First-principles data

When rhombohedral Bi2S3 (bismuth sulfide) (space group R-3m, no. 166) (+1.5% biaxial strain in the (0001) plane) is calculated with r²SCAN+D3(BJ) (remark: without LO-TO splitting), the ω_max(Γ) is 261 cm^-1.
When tetragonal YTaO4 (yttrium tantalate) (space group P-4m2, no. 115) is calculated with SevenNet-0 (machine-learned potential) (remark: without LO-TO splitting), the ω_max(Γ) is 673 cm^-1. When YTaO4 (C2/c) is measured, the highest zone-centre phonon is 825 cm⁻¹ (powder, Raman at room temperature).
When double perovskite K2AgSbCl6 is calculated with PET-OMat-S (machine-learned potential) (remark: without LO-TO splitting), the ω_max(Γ) is 269 cm^-1.
When rhombohedral K4HgAs2 (space group R-3m, no. 166) is calculated with PBE+D3 (remark: without LO-TO splitting), the ω_max(Γ) is 221 cm^-1.
When L10 PdZn (+1.6% uniaxial strain along [001]) is calculated with rVV10 (remark: without LO-TO splitting), the ω_max(Γ) is 191 cm^-1.
When hexagonal HfMn (space group P-6m2, no. 187) is calculated with MACE-MPA-0 (machine-learned potential) (remark: not the ground state; doubtful: it relaxed to a cell whose proportions differ from the given one's by over 8%; without LO-TO splitting), the ω_max(Γ) is 109 cm^-1.
When KBiAlTaO6 (space group P4mm) is calculated with MACE-MPA-0 (machine-learned potential) (remark: without LO-TO splitting), the ω_max(Γ) is 752 cm^-1.
When CdZn3SeTe3 (space group P3m1) (at 1.5 GPa) is calculated with PBEsol (remark: without LO-TO splitting), the ω_max(Γ) is 206 cm^-1.
We ran MACE-MPA-0 (machine-learned potential) on rhombohedral HfTa2NbC4 (space group R3m, no. 160) (remark: without LO-TO splitting) and found that its ω_max(Γ) is 688 cm^-1.
When rhombohedral ordered Ba0.5Sr0.5O (space group R-3m, no. 166) (-4.5% biaxial strain in the (0001) plane) is calculated with PBE (remark: without LO-TO splitting), the ω_max(Γ) is 428 cm^-1.
We ran PET-OMat-S (machine-learned potential) on orthorhombic ordered Ga0.75Al0.25As (space group Amm2, no. 38) (at 2 GPa) (remark: without LO-TO splitting) and found that its ω_max(Γ) is 361 cm^-1.
We ran PET-MAD-S 1.6 (machine-learned potential) on tetragonal Pb2ZnTe3 (space group I4/mmm, no. 139) (remark: without LO-TO splitting) and found that its ω_max(Γ) is 158 cm^-1.
When rhombohedral YScO3 (yttrium scandate) (space group R3c, no. 161) is calculated with PBEsol (remark: without LO-TO splitting), the ω_max(Γ) is 640 cm^-1.
We ran PBEsol on monoclinic ordered Sc0.25Ga0.25Al0.5N (space group Pm, no. 6) (remark: without LO-TO splitting) and found that its ω_max(Γ) is 713 cm^-1.
We ran PBEsol on orthorhombic LiCaN (space group Pnma, no. 62) (-2% biaxial strain in the (001) plane) (remark: without LO-TO splitting) and found that its ω_max(Γ) is 666 cm^-1.
We ran PBEsol on hexagonal SnO2 (tin dioxide) (space group P6222, no. 180) (on the lattice of TiO2) (remark: without LO-TO splitting) and found that its ω_max(Γ) is 934 cm^-1. When unstrained SnO2 (rutile, P42/mnm) is measured, the highest zone-centre phonon is 777 cm⁻¹ (single crystal, B2g mode).